Computed values

[DFT (PBEsol)] cubic boron monoarsenide, +2.25% (001) biaxial strain: average volume per atom = 14.0 Å³/atom [experiment: unstrained BAs (F-43m): volume 13.63 Å³/atom (diffraction)]
[DFT (PBEsol)] NaPd [No. 227]: average volume per atom = 17.5 Å³/atom
[DFT (LDA)] beta-lithium aluminide [No. 227], ε_[110] = -1%, uniaxial: average volume per atom = 15.2 Å³/atom
[DFT (PBEsol)] AlBNAs [R3m], -3% uniaxial strain along [0001]: average volume per atom = 12.1 Å³/atom
[PET-MAD-S 1.6 (machine-learned potential)] Ru2CuAl [No. 225]: average volume per atom = 13.0 Å³/atom
[TPSS] Ba2ZnN2 [No. 139]: average volume per atom = 22.5 Å³/atom [experiment: volume 22.51 Å³/atom (diffraction)]
[DFT (PBE)] B2 MgSc [No. 221]: average volume per atom = 23.2 Å³/atom
[DFT (r2SCAN)] hexagonal magnesium diboride: average volume per atom = 9.5 Å³/atom [experiment: volume 9.68 Å³/atom (diffraction)]